Calculated properties

With GGA-PBEsol, we obtain for a neutral gold antisite on the palladium site (site 2 of 2) in Sr8Pd5Au [I-4, no. 82] (28-atom cell) a density of states within about 0.4 eV of the Fermi level of 0.487 states/eV per atom.
With r2SCAN+SOC, we obtain for TaNbW2Se8 [P3m1, no. 156] a density of states within about 0.4 eV of the Fermi level of 0.358 states/eV per atom.
With SOGGA11, we obtain for a hafnium-on-tantalum substitution (site 1 of 3) in Ta3Nb2C2N3 [P3m1, no. 156] (1 in 12) a density of states within about 0.4 eV of the Fermi level of 0.462 states/eV per atom.
With r²SCAN, we obtain for a cadmium-on-indium substitution (site 1 of 3) in IrIn6 [P4/mmm, no. 123] (1 in 24) a density of states within about 0.4 eV of the Fermi level of 0.411 states/eV per atom.
Calculations on a calcium-on-titanium substitution in Ti2AlC MAX phase (1 in 16) with r2SCAN+rVV10 yield a density of states within about 0.4 eV of the Fermi level of 0.433 states/eV per atom.
Calculations on a vanadium-on-niobium substitution (site 1 of 3) in Nb3MoAl2C2 [P3m1, no. 156] (1 in 12) with GGA-PBEsol yield a density of states within about 0.4 eV of the Fermi level of 0.407 states/eV per atom.
With r²SCAN, we obtain for HfV6Ga6 [Immm, no. 71] a density of states within about 0.4 eV of the Fermi level of 0.790 states/eV per atom.
Calculations on a neutral boron interstitial in Sc2Pd2Ag [P4/mbm, no. 127] (30-atom cell) with HSE06 yield a density of states within about 0.4 eV of the Fermi level of 0.465 states/eV per atom.
Calculations on LaPdGaN [P4/nmm, no. 129] with GGA-PBEsol yield a density of states within about 0.4 eV of the Fermi level of 0.346 states/eV per atom.
With r2SCAN+SOC, we obtain for Ag5Cu4 [R3] a density of states within about 0.4 eV of the Fermi level of 0.274 states/eV per atom.
Calculations on MnCo2Ge [Fm-3m, no. 225] with r²SCAN yield a density of states within about 0.4 eV of the Fermi level of 0.385 states/eV per atom, a spin polarisation near the Fermi level of 56.75 % and a largest spin moment on one atom of 3.242 μB. Experiment gives it an ordered moment of 3.25 μB (for Mn, XMCD).
With optB86b-vdW, we obtain for Ta3PdPt2 [P4/mmm, no. 123] a density of states within about 0.4 eV of the Fermi level of 0.633 states/eV per atom.
Calculations on a neutral germanium antisite on the titanium site (14-fold site) in Ti5Ge3 [Fmmm, no. 69] (32-atom cell) with HSE06 yield a density of states within about 0.4 eV of the Fermi level of 0.625 states/eV per atom.
Calculations on a chlorine-on-boron substitution in AlB2-type vanadium diboride (1 in 16) with HSE06 yield a density of states within about 0.4 eV of the Fermi level of 0.278 states/eV per atom.
With r2SCAN+SOC, we obtain for Pd8Au [I4/mmm, no. 139] a density of states within about 0.4 eV of the Fermi level of 1.598 states/eV per atom.
With r2SCAN+SOC, we obtain for Pt2Pd7 [P-31m, no. 162] a density of states within about 0.4 eV of the Fermi level of 1.580 states/eV per atom.
Calculations on a neutral oxygen monovacancy (next to 2 Mo and 1 Nb) in NbMoO4 [I-4m2, no. 119] (30-atom cell) with r2SCAN+rVV10 yield a density of states within about 0.4 eV of the Fermi level of 0.288 states/eV per atom.
Calculations on an iridium-on-platinum substitution in Pt2PdAl [P4/mbm, no. 127] (1 in 16) with BEEF-vdW yield a density of states within about 0.4 eV of the Fermi level of 0.548 states/eV per atom.
Calculations on Ti2CoNiSi2 [Pmc21, no. 26] with r2SCAN+rVV10 (remark: doubtful: the average over energy may be far from the value at the Fermi level itself, and can even change the other way) yield a density of states within about 0.4 eV of the Fermi level of 0.672 states/eV per atom.
With r2SCAN+SOC, we obtain for a neutral boron interstitial in Mo7Ag [P4/mmm, no. 123] (32-atom cell) a density of states within about 0.4 eV of the Fermi level of 0.744 states/eV per atom.
With HSE06, we obtain for an indium-on-aluminum substitution (15-fold site) in Nb3CrAl2C2 [P3m1, no. 156] (1 in 8) a density of states within about 0.4 eV of the Fermi level of 0.311 states/eV per atom.
With MS-B86bl, we obtain for a manganese-on-iron substitution in FeAl3Si2 [Pbcn, no. 60] (1 in 4) a density of states within about 0.4 eV of the Fermi level of 0.293 states/eV per atom.
With r2SCAN+rVV10, we obtain for YFe6Si6 [P6/mmm, no. 191] a density of states within about 0.4 eV of the Fermi level of 0.466 states/eV per atom, a spin polarisation near the Fermi level of -16.68 % and a largest spin moment on one atom of 2.238 μB.
Calculations on a selenium-on-phosphorus substitution in Pd5CdP [P4/mmm, no. 123] (1 in 4) with r²SCAN yield a density of states within about 0.4 eV of the Fermi level of 0.327 states/eV per atom.
Calculations on an iron-on-cobalt substitution (next to 5 Si and 3 V) in VCo2Si3 [R3m, no. 160] (1 in 8) with r²SCAN yield a density of states within about 0.4 eV of the Fermi level of 0.538 states/eV per atom.
With vdW-DF2, we obtain for a neutral Hf vacancy (site 3 of 3) in Hf5ZrN5 [C2/m] (33-atom cell) a density of states within about 0.4 eV of the Fermi level of 0.360 states/eV per atom.
Calculations on IrCo5Al2 [Amm2, no. 38] with vdW-DF2 yield a density of states within about 0.4 eV of the Fermi level of 1.373 states/eV per atom, a spin polarisation near the Fermi level of -54.61 % and a largest spin moment on one atom of 1.396 μB.
Calculations on a neutral silicon interstitial in Mn2Al3Si2 [Cm, no. 8] (35-atom cell) with r²SCAN (remark: doubtful: a label or description may not fit the structure that was computed) yield a density of states within about 0.4 eV of the Fermi level of 0.257 states/eV per atom, a net spin moment of the cell of 0.000 μB and a largest spin moment on one atom of 0.000 μB.
With HSE12, we obtain for an iodine-on-selenium substitution (site 3 of 5) in Mo3VSe7Te [Cm, no. 8] (1 in 28) a density of states within about 0.4 eV of the Fermi level of 0.249 states/eV per atom.
With HSE12s, we obtain for a neutral indium monovacancy in ZrInSn [Cmcm, no. 63] (36-atom cell) a density of states within about 0.4 eV of the Fermi level of 0.409 states/eV per atom.
Calculations on MnPdPt4 [C2/m] with BLYP (remark: not the ground state) yield a density of states within about 0.4 eV of the Fermi level of 1.170 states/eV per atom, a spin polarisation near the Fermi level of 19.70 % and a largest spin moment on one atom of 3.687 μB.
With HSE06, we obtain for a neutral barium monovacancy (site 1 of 2) in Ba3AlSn2O9 [P-3m1, no. 164] (30-atom cell) a density of states within about 0.4 eV of the Fermi level of 0.549 states/eV per atom.